Simulation summary

Q: What does PET-MAD-S 1.6 (machine-learned potential) give for ZnSiN2 (space group P3m1)?
A: The volume is 10.4 A^3/atom.

Q: What does PBE+D3 give for orthorhombic Sb2CO5 (space group Imm2) (at a pressure of 4.5 GPa)?
A: The theoretical band gap Eg is 1.12 eV.

Task: estimate the PBE result for CuAuTe (space group Cmcm) (remark: without LO-TO splitting).
Answer: top zone-centre optical mode 247 1/cm

Task: estimate the PBE result for orthorhombic Al4CuNi2Co (space group Pmmm).
Answer: volume 12.3 A^3/atom

Task: estimate the PET-OMat-S (machine-learned potential) result for orthorhombic NiCoSi2 (space group Pmm2).
Answer: E_f -0.45 eV/atom

Q: What does RPBE give for hexagonal MoSnTe4 (space group P-6m2) (remark: doubtful: it includes the strain energy of another functional's geometry)?
A: The E_f is -0.03 eV/atom.

Task: estimate the PBEsol result for CaMnSbBr (space group Pmm2) (remark: not the ground state; doubtful).
Answer: density of states within about 0.2 eV of the Fermi energy 0.232 states/eV per atom and spin polarisation near the Fermi level -40.79 %

Task: estimate the PBEsol result for Ir4Mn3Al (space group Im-3m).
Answer: volume 13.5 A^3/atom

Task: estimate the GLLB-SC result for monoclinic ZrGeSi2O8 (space group C2/m).
Answer: conduction-band effective mass 0.47 m_0

Task: estimate the PET-OMat-S (machine-learned potential) result for orthorhombic Tl2Sr2NP (space group Pmmm).
Answer: min. optical phonon freq. at Γ (imag. as negative) -167.4 1/cm

Q: What does PBEsol give for MgZnO2 (space group I-42d) (-1% biaxial strain in the (100) plane)?
A: The static dielectric constant ε0 is 7.3.

Experimentally, GdNiO3 (Pnma) at ambient pressure has a saturation moment per atom of 1.5 μB (powder, in a saturating field, 2 K, magnetization to 14 T).
Task: estimate the PBEsol result for cubic gadolinium nickelate (space group Pm-3m) (at a pressure of 3 GPa).
Answer: net magnetic moment μ 1.40 μB/atom

Q: What does MACE-MPA-0 (machine-learned potential) give for tetragonal WGeSi (space group I4mm) (remark: without LO-TO splitting)?
A: The top zone-centre optical mode is 302 1/cm.

Task: estimate the MACE-MPA-0 (machine-learned potential) result for monoclinic PdPtTe2Se2 (space group Pm) (-1.2% [010] uniaxial strain).
Answer: strain energy 0.779 meV per atom and σ_uniaxial (tensile > 0) -0.875 GPa

Task: estimate the PBEsol result for rhombohedral Bi2YGd (space group R-3m) (remark: doubtful: the average over energy may be far from the value at the Fermi level itself, and can even change the other way).
Answer: density of states within about 0.2 eV of the Fermi energy 0.240 states/eV per atom, average electron speed at the Fermi level 3.616 10⁵ m/s and spin polarisation near the Fermi level -30.01 %

Q: What does PBEsol give for FeIrPtNi (space group P2/m) (remark: not the ground state)?
A: The average Ir-site bond length (12 nearest neighbors) is 2.641 Å.

In the lab, ScTe (P63/mmc) shows a volume of 24.71 Å³/atom (293 K, diffraction).
Task: estimate the PBEsol result for hexagonal scandium monotelluride (space group P63mc).
Answer: volume 31.7 A^3/atom

Q: What does PET-OMat-S (machine-learned potential) give for MnCoPt6 (space group P4/mmm)?
A: The elastic tensor component C44 is 97.85 GPa, the Poisson's ratio (Voigt–Reuss–Hill average) is 0.335, the vL (polycrystal) is 4.107 km s⁻¹, the S-wave velocity of the polycrystalline material is 2.044 km s⁻¹ and the Debye temperature derived from elastic moduli is 277.5 K.

Task: estimate the PBE result for cubic CrAgRb2F6 (space group Fm-3m).
Answer: length of lattice vector a 8.762 Å, volumetric mass density 4.391 g/cm^3, avg. NN distance rNN 2.225 Å, minimum distance from F to its nearest neighbors 1.942 Å and first-shell F bond distance (max.) 1.942 Å

Task: estimate the SevenNet-0 (machine-learned potential) result for tetragonal Co3BN3 (space group P4/mmm) (remark: not the ground state; without LO-TO splitting).
Answer: top zone-centre optical mode 1392 1/cm

Q: What does r²SCAN give for orthorhombic HfTeO4 (space group Cmmm) (remark: doubtful)?
A: The conduction-band effective mass is 0.45 m_0.

As measured, SiO2 (P3121) has a volume of 12.56 Å³/atom (diffraction).
Task: estimate the PBEsol+U result for tetragonal silica (space group I41/amd).
Answer: volume 8.6 A^3/atom

Task: estimate the EAM (force field) result for tetragonal Pd3Pt3Fe2 (space group P4mm).
Answer: volume 13.9 A^3/atom

Q: What does HSE06 give for cubic VSrO3?
A: The theoretical band gap Eg is 0.00 eV.